CaY7N8 in Fm-3m by DFT (r2SCAN) → elastic shear modulus 106 GPa, E-modulus 261 GPa
lutetium orthoaluminate perovskite by DFT (r2SCAN) → elastic shear modulus 128 GPa, E-modulus 323 GPa
Nd3GeS2 in Immm by DFT (r2SCAN) → elastic shear modulus 51 GPa, E-modulus 125 GPa
cubic Nb6NiIn in Pm-3, #200 by DFT (r2SCAN) → elastic shear modulus 70 GPa, E-modulus 185 GPa
orthorhombic CaDy3Ni6P6O2 in Pmma, #51 by DFT (r2SCAN) → elastic shear modulus 44 GPa, E-modulus 114 GPa
trigonal MgGa2Ge2 in P-3m1, #164 by r2SCAN+rVV10 → elastic shear modulus 14 GPa, E-modulus 38 GPa
CdZn2Sb3 in Pbca by DFT (r2SCAN) → elastic shear modulus 29 GPa, E-modulus 73 GPa
rhombohedral NaPdAl4As2 in R-3m, #166 by DFT (PBEsol) → elastic shear modulus 33 GPa, E-modulus 82 GPa
alpha-lithium aluminium oxide by r2SCAN+rVV10 → elastic shear modulus 119 GPa, E-modulus 286 GPa
Cs2BiSb in P21/c by r2SCAN+rVV10 → elastic shear modulus 4 GPa, E-modulus 11 GPa
orthorhombic CuRhO2 in Pmna, #53 by r2SCAN+U → elastic shear modulus 32 GPa, E-modulus 90 GPa
tetragonal Ti7NbN8SBr7 in P4mm, #99 by DFT (r2SCAN) → elastic shear modulus 19 GPa, E-modulus 48 GPa
trigonal Ba9La2Ti12O36 in P3m1, #156 by DFT (r2SCAN) → elastic shear modulus 56 GPa, E-modulus 146 GPa
NaBiFeTaO6 in R3 by r2SCAN+U → elastic shear modulus 64 GPa, E-modulus 163 GPa
A15 Ti3Au by DFT (r2SCAN) → elastic shear modulus 77 GPa, E-modulus 196 GPa
orthorhombic Na2BaCaTa4O12 in Immm, #71 by DFT (PBEsol) → elastic shear modulus 101 GPa, E-modulus 249 GPa
BaCaSn6 in P4/mmm by DFT (r2SCAN) → elastic shear modulus 26 GPa, E-modulus 65 GPa
triclinic Sn8Si4TeSe5S10 in P1, #1 by r2SCAN+rVV10 → elastic shear modulus 12 GPa, E-modulus 31 GPa
orthorhombic YRe4Si2 in Cmmm, #65 by r2SCAN+rVV10 → elastic shear modulus 109 GPa, E-modulus 276 GPa
orthorhombic RbCu2TaTe4 in Ama2, #40 by r2SCAN+rVV10 → elastic shear modulus 9 GPa, E-modulus 24 GPa
rhombohedral Sc3Mg7N2 in R-3m, #166 by DFT (r2SCAN) → elastic shear modulus 43 GPa, E-modulus 106 GPa
BaSn2F6·H2O in P-1 by r2SCAN+rVV10 → elastic shear modulus 11 GPa, E-modulus 30 GPa
monoclinic BiCuO2 in P2_1/m, #11 by r2SCAN+U → elastic shear modulus 22 GPa, E-modulus 57 GPa
cubic perovskite barium zirconium oxide by DFT (PBEsol) → elastic shear modulus 98 GPa, E-modulus 245 GPa; vs experimental value: shear modulus = 97.2 GPa (polycrystal, 96% dense, 298 K), Young's modulus = 240.5 GPa (polycrystal, 96% dense, 298 K)
monoclinic CsCuPTeSe2 in P2_1/c, #14 by DFT (r2SCAN) → elastic shear modulus 5 GPa, E-modulus 14 GPa
CdSnSe3 in C2221 by r2SCAN+rVV10 → elastic shear modulus 12 GPa, E-modulus 30 GPa
Sr2Pb in C2/m by DFT (r2SCAN) → elastic shear modulus 14 GPa, E-modulus 35 GPa
tetragonal Rb4Bi4O11F in I4/mmm, #139 by r2SCAN+rVV10 → elastic shear modulus 80 GPa, E-modulus 194 GPa
monoclinic Li7V2O6F3 in C2/m, #12 by r2SCAN+U → elastic shear modulus 72 GPa, E-modulus 175 GPa
orthorhombic ZnBeS2 in Pna2_1, #33 by DFT (r2SCAN) → elastic shear modulus 49 GPa, E-modulus 125 GPa
δ-AuSn in P63/mmc by DFT (r2SCAN) → elastic shear modulus 23 GPa, E-modulus 64 GPa; vs experimental value: Young's modulus = 87 GPa (δ, bulk specimen, nanoindentation)
Al2Th2O5S2 in I4/mmm by DFT (r2SCAN) → elastic shear modulus 64 GPa, E-modulus 164 GPa